DFT results

According to DFT-PBEsol, tetragonal BaPa2P4(100) (I-42d) has a surface energy of 1.10 J/m².
According to DFT-HSE06, rhombohedral LuAuS2 (R-3m) has an energy of formation of -1.44 eV per atom.
At the DFT-r2SCAN level, cubic Cs16Ag7Bi8GaCl48(110) (Fm-3m) shows a surface energy of 0.19 J/m².
According to a learned potential, on a structure that the potential relaxed and DFT didn't, monoclinic LaNb3O9 (P21/m) has a volume by a learned potential, on a structure that it relaxed and DFT didn't of 12.03 Å³ per atom, a formation energy by a learned potential, on a structure that it relaxed and DFT didn't of -3.129 eV per atom and an energy above rivals by a learned potential, on a structure that it relaxed and DFT didn't of -2 meV per atom.
According to DFT-r2SCAN, orthorhombic Ba3Al12S20 (Pmn21) has a net moment of 0.00 μB per atom.
At the r²SCAN+U level, monoclinic MnTiO4 (P21/c) shows a largest atomic moment of 2.55 μB, a magnetisation of 0.00 T and a lead of parallel spins over the best other order of -4 meV per magnetic atom.
At the DFT-HSE06 level, monoclinic NdCuTe2 (P21/c) (remark: 4f levels left out) shows a calculated band gap of 1.12 eV.
At the r²SCAN+U level, triclinic Cs8Fe8SnSi15O48 (P1) shows a shear modulus of 17 GPa and a Young's modulus of 44 GPa.
At the r²SCANh level, tetragonal Ag15ScInP15N32 (I-4) shows a net moment of 0.00 μB per atom.
At the DFT-r2SCAN level, orthorhombic TiIr (Cmmm) shows a volume of 14.8 Å³ per atom. As measured, TiIr (P4/mmm) has a volume of 15.21 Å³/atom (diffraction).
At the DFT-r2SCAN level, tetragonal LaPrSn6 (P4/mmm) shows a density of 7.50 g/cm³, an energy above competing phases of 20 meV/atom and a states at Fermi level of 0.63 per eV per atom.
According to DFT-r2SCAN, tetragonal TaGaAl2(112) (I4/mmm) has a surface energy of 1.67 J/m².
At the DFT-r2SCAN level, low clinoenstatite magnesium metasilicate shows a net moment of 0.00 μB per atom.
At the the study of a defect (r²SCAN+rVV10, along one configuration coordinate) level, a Ni-for-Cu substitution in triclinic CuMg3AlTe5 (P1) shows a room-temperature width of the acceptor's emission band of 0.24 eV and a defect's Huang-Rhys factor of 6.6.
According to DFT-HSE06, triclinic K15Al17Se32 (P1) has a calculated band gap of 3.13 eV.
At the DFT-r2SCAN level, Ni4Pt3 (R3) shows a largest atomic moment of 0.94 μB, a magnetisation of 0.58 T, a size of the spin polarisation at Fermi level of 74 % and a lead of parallel spins over the best other order of 69 meV per magnetic atom.